Simulation summary

| Formula | Space group | Case | observed | Theory | Mean atomic volume [Å³/atom] |
|---|---|---|---|---|---|
| ordered SnS1.5Te0.5 | C2, #5 | at 1.5 GPa | - | PBE+D3(BJ) | 27.3 |
| fcc copper | - | biaxial ε∥ = +2%, (001) plane | unstrained Cu (Fm-3m): volume = 11.81 Å³/atom (diffraction) | GGA-PBEsol | 11.4 |